Compound	Space group	System	Theory	Remark	Result	experiment
CaMg2As2	P-3m1, #164	-	HSE06	-	calculated electronic band gap 1.91 eV	-
CeMn2Si2C	P4/mmm	element: C	r2SCAN	-	average C 1s screening shift -1.60 eV	-
(110) Ba3Gd2O7 surface	I4/mmm, #139	-	r2SCAN	-	surface energy γ 0.58 J m⁻²	-
Hf4BN2	R-3m	-	r2SCAN	-	V/N 14.0 Å3/atom	-
LaHf3N4	R-3m, #166	-	r2SCAN	-	B_0 222 GPa	-
Fe6Al2B	P-62m, #189	-	r2SCAN	-	heat of formation -0.17 eV/atom	-
Li2In(HPO4)(PO4)	P21, #4	-	r2SCAN	-	V/N 10.7 Å3/atom	-
La2Mn3Cu9As7	P-6, #174	-	PBEsol+DMFT at 600 K with a fixed double counting	-	smaller of the magnetic-ion shares of the valence and conduction band edge states in DMFT, taken as 0 when no gap exists or a wide band sets it 0.00 %; mean persistent Mn moment (DMFT) 3.82 Bohr magnetons	-
Ga2GeSe	I-42d	-	optB86b-vdW	-	V/N 24.3 Å3/atom	-
La3Ni2In7	Cmmm, #65	-	the RPA on formation and cohesion (on r2SCAN's orbitals)	from fcc In	RPA formation energy -0.47 eV/atom	-
Cs2SiF6	Fm-3m	-	r2SCAN	-	V/N 19.5 Å3/atom	volume 19.52 Å³/atom (diffraction)
X2-Y2SiO5	C2/c	-	PBE0	-	magnetic moment per atom 0.00 Bohr magnetons per atom	-
(011) Co2GeP surface	P21/c, #14	without spin polarization	r2SCAN	-	surface energy γ 1.81 J m⁻²	-
silver(I) hexafluorophosphate (AgPF6)	Fm-3m, #225	-	r2SCAN	-	magnetic moment per atom 0.00 Bohr magnetons per atom	-
Gd2Co2Al	Immm, #71	-	r2SCAN	-	B_0 79 GPa	-
Cu2ZnSiSe3S	Cm, #8	-	r2SCAN	-	V/N 20.3 Å3/atom	-